DFT results

[r²SCAN] SnSi3O8 in P2/m: calculated minimum direct band gap = 3.443 eV
[r²SCAN0] As4 La1 Mg4 Rb1 in P2/m: calculated minimum direct band gap = 2.430 eV
[HSE06] Al1 Sb1 Se2 Te1 in R3m: calculated minimum direct band gap = 0.553 eV
[HSE06@PBE] Li1 Na1 O6 Ta2 in R3, uniaxial strain ∥ [0001]: +1.5%: calculated minimum direct band gap = 5.199 eV
[PBE0@PBE] Hf1 O4 Zr1 in I41/a: calculated minimum direct band gap = 6.982 eV
[PBE] Hg1 Mg1 S2 in P3m1: calculated minimum direct band gap = 0.831 eV
[PBEsol] Mo1 Se4 W1 in P-3m1, biaxially strained by +3% in the (0001) plane, cell otherwise fixed: calculated minimum direct band gap = 0.993 eV; vs observed: unstrained Mo1 Se4 W1 (alloy, P63/mmc): smallest direct gap 1.56 eV (optical absorption at room temperature)
[HSE06@PBE] columbite-type SnO2, under biaxial strain of -1% in the (010) plane: calculated minimum direct band gap = 3.130 eV; vs observed: SnO2 (Pbcn): band gap 3.74 eV (film, optical transmission)
[HSE06] Cd1 S4 Zn3 in P3m1, under biaxial strain of +1% in the (0001) plane: calculated minimum direct band gap = 2.834 eV; vs observed: Cd0.25Zn0.75S (alloy, P63mc): band gap 3.2 eV (film, optical absorption)
[HSE06] Sb1 Sc1 Te3, 2D form: calculated minimum direct band gap = 1.584 eV
[optB88-vdW] S3 Sb2 Sc2 Se3 in R3m, pressurized to 1 GPa: calculated minimum direct band gap = 1.269 eV
[GW (G0W0@PBEsol)] Ga2 La1 O6 Y1 in P4/mmm: calculated minimum direct band gap = 4.547 eV
[HSE06] zinc-blende GaN in F-43m, +0.8% uniaxial strain along [001]: calculated minimum direct band gap = 2.754 eV; vs observed: unstrained GaN (sphalerite, F-43m): band gap 3.27 eV
[LAK] P1 Se3 Sr1 in P21/c, under biaxial strain of -1.5% in the (001) plane: calculated minimum direct band gap = 2.778 eV
[optB88-vdW] Ga1 Li1 O2 in P41212, constrained to the LiAlO2 lattice: calculated minimum direct band gap = 3.515 eV; vs observed: unstrained Ga1 Li1 O2 (orthorhombic, Pna21): band gap 5.6 eV
[PBE] ScAlO3 in C2/m, -2.25% biaxial strain in the (001) plane: calculated minimum direct band gap = 4.032 eV